Simulation summary

LaBiFe₂O₆ (R32, No. 155) (without spin polarization) was studied in WC, where its mean density of states in a window of roughly ±0.2 eV centred on EF equals 1.202 states/eV per atom.
TaNbN2 (Pm) was studied in rev-vdW-DF2, where its mean density of states in a window of roughly ±0.4 eV centred on EF equals 0.136 states/eV per atom.
Within r²SCAN, BaGe (Cmcm) is found to have a mean density of states in a window of roughly ±0.2 eV centred on EF of 0.256 states/eV per atom and a mean Fermi velocity ⟨vF⟩ of 3.771 10⁵ m/s.
Within r²SCAN, OsFeSb3As (Pm) (+3% uniaxial strain along [010]) is found to have a mean density of states in a window of roughly ±0.2 eV centred on EF of 0.199 states/eV per atom.
anatase (TiO₂) (-1% [001] uniaxial strain) was studied in rigid-ion Morse (force field), where its lowest optical-branch frequency at the BZ center (negative for an imaginary mode) equals 259.4 1/cm.
PbHgSeTe (P3m1) was studied in PET-OMat-S (machine-learned potential), where its Hill shear modulus equals 3.02 GPa, its VRH Young's modulus equals 8.76 GPa, its elastic stiffness constant C11 equals 38.84 GPa, its elastic stiffness constant C12 equals 25.39 GPa, its elastic stiffness constant C13 equals 26.21 GPa and its elastic stiffness constant C33 equals 36.57 GPa.
rock-salt SrS (Fm-3m) was studied in GGA-PBEsol, where its mass density equals 3.724 g/cm³, its average nearest-neighbor distance ⟨dNN⟩ equals 2.988 Å, its lattice parameter a equals 5.977 Å and its mean Sr-site bond distance (CN = 6) equals 2.988 Å. When it is measured, the density is 3.7 g/cm³ (NaCl type) and a = 6.015 Å.
MgCdTe2 (P3m1) was studied in LDA (remark: without LO-TO splitting), where its highest-frequency Γ mode without LO–TO splitting equals 252 1/cm.
NbMo3Se8 (Pmm2) (-1.5% biaxial strain in the (001) plane) was studied in PBE+D3(BJ) (remark: doubtful), where its mean density of states in a window of roughly ±0.4 eV centred on EF equals 0.276 states/eV per atom.
Hf₃WFe₈ (P3m1, No. 156) was studied in WC, where its magnetic moment per atom equals 0.88 μ_B/atom.
antifluorite Ca₂Ge (+3% (001) biaxial strain) was studied in GGA-PBE, where its mass density equals 2.575 g/cm³, its average nearest-neighbor distance ⟨dNN⟩ equals 3.176 Å, its shortest bond length from Ca to its first coordination sphere equals 3.176 Å, its longest Ca bond length in the first coordination shell equals 3.176 Å and its strain perpendicular to the (001) plane equals -0.845 %.
Within LDA, KTlTeCl₆ (P4₂/mmc, No. 131) is found to have a lattice parameter a of 6.904 Å, a lattice parameter c of 9.769 Å, a mass density of 4.164 g/cm³, an average nearest-neighbor distance ⟨dNN⟩ of 2.725 Å, a shortest bond length from K to its first coordination sphere of 3.453 Å and a longest K bond length in the first coordination shell of 3.453 Å.